Computed values

Sb2Te3 (R-3m) by PBE+D3 -> theoretical band gap E_g 0.00 eV [measured: band gap = 0.3 eV (300 K)]
ordered Si₀.₅Ge₀.₅ (Ama2), (1 0 0) face, 5.9 Å thick hydrogen-passivated film by DFT-r2SCAN -> theoretical band gap E_g 1.69 eV [measured: Si0.5Ge0.5 (alloy, amorphous): optical gap = 1.45 eV (film, hydrogenated a-Si,Ge:H, about 50 at.% Ge, glow discharge, Tauc plot)]
Pb₂Cd₂Sn₂TeSe₅ (Cm) by DFT-PBEsol -> theoretical band gap E_g 0.00 eV
Pd₅PtGe₃ (Amm2) by DFT (LDA) -> theoretical band gap E_g 0.00 eV
Ag (elemental silver) (Fm3̄m), (1 1 1) face, 12.0 Å slab by DFT-PBEsol -> theoretical band gap E_g 0.00 eV [measured: bulk Ag (Fm-3m): band gap = 0 eV (a metal, no gap)]
Ti₂Nb₂CN₃ (I4/mmm) by DFT-r2SCAN -> theoretical band gap E_g 0.00 eV
MgS2 (R-3m), (11-20) surface, 7.9 Å film by DFT-HSE06 -> theoretical band gap E_g 2.29 eV
ordered Cd₀.₅Zn₀.₅O (C222) by DFT (LDA) -> theoretical band gap E_g 0.00 eV
Ta2ReRu (Fm-3m), (110) surface, 9.0 Å film by DFT-PBE -> theoretical band gap E_g 0.00 eV
ordered Bi₂S₁.₅Te₁.₅ (Cm) by r2SCAN+rVV10 -> theoretical band gap E_g 0.59 eV [measured: Bi2S1.5Te1.5 (alloy, R-3m): band gap = 0.2 eV (ARPES at 10-80 K)]
SnGeSeS (Amm2) by RPBE (remark: doubtful: the gap is so narrow that the bands may be crossed or inverted) -> theoretical band gap E_g 0.13 eV
β-Ga2O3 (C2/m) by HSE06@PBE -> theoretical band gap E_g 3.68 eV [measured: band gap = 4.8 eV]
PtZnGa2Al2 (R3m), (010) surface, 4.2 Å film by DFT-PBEsol -> theoretical band gap E_g 0.00 eV
AlAs (aluminium arsenide), (110) thin film, slab thickness of about 14 Å by revPBE+D3 -> theoretical band gap E_g 0.86 eV
BaSr2Ti2SnO9 (P3m1) by DFT-HSE06 -> theoretical band gap E_g 3.98 eV
ordered Hf₀.₅Ti₀.₅O₂ (Pmn2₁), (1 0 0) face, 5.8 Å slab by DFT-HSE06 -> theoretical band gap E_g 5.78 eV [measured: Hf0.5Ti0.5O2 (orthorhombic, Pbcn): optical gap = 3.42 eV (film, annealed, indirect allowed transition, XPS Hf:Ti 0.38:0.62, optical absorption)]
HfSnC2 (P-4m2) by DFT-HSE06 -> theoretical band gap E_g 1.43 eV
K2ClBr (R-3m), (11-20) surface, 9.0 Å film by HSE06@PBE -> theoretical band gap E_g 5.22 eV
SnGeO4 (I41md), (110) surface, 9.4 Å film by HSE06@PBE -> theoretical band gap E_g 3.06 eV
ScGaO₃ (R3̄) by optB88-vdW -> theoretical band gap E_g 4.09 eV
Hf2ZrC3 (Immm) by DFT (LDA) -> theoretical band gap E_g 0.00 eV
Ag₂HgSiTe₄ (I4̄2m), (1 0 0) face, 6.3 Å slab by rev-vdW-DF2 -> theoretical band gap E_g 1.03 eV
BiGaO₃ (R32) by DFT-PBEsol -> theoretical band gap E_g 1.41 eV
Mg₃Cd₃SeS₅ (P31m) by PBE0@PBE -> theoretical band gap E_g 3.34 eV
ordered Si₀.₅Ge₀.₅C (P4/mmm), (1 1 0) face, 8.5 Å slab by PW91 -> theoretical band gap E_g 0.00 eV
ZrSnGe₂O₈ (P1̄) by vdW-DF-cx -> theoretical band gap E_g 2.08 eV
titania-II, (1 0 0) face, 6.9 Å slab by DFT-PBE -> theoretical band gap E_g 2.50 eV [measured: TiO2 (Pbcn): band gap = 3.18 eV (powder, nanostructure, valence-loss EELS and UV-VIS diffuse reflectance)]
CdPSe3 (R-3), sheet, 1 layer by PBE0@PBE -> theoretical band gap E_g 2.97 eV [measured: bulk CdPSe3 (rhombohedral, R-3): band gap = 2.28 eV]
α-elemental iron, (1 1 1) face, 14.6 Å slab by revPBE -> theoretical band gap E_g 0.00 eV [measured: bulk Fe (Im-3m): band gap = 0 eV (a metal, no gap)]
TiSiO4 (P21), (001) surface, 4.8 Å film by RPBE -> theoretical band gap E_g 0.87 eV
Mg2Cd2HgTeSe4 (C2), (100) surface, 9.7 Å film by HSE06@PBE -> theoretical band gap E_g 1.87 eV
CdZnTe2, (11-20) film, about 9 Å thick ({110} on the underlying cubic axes), with S for the outermost Te by DFT-PBE -> theoretical band gap E_g 1.34 eV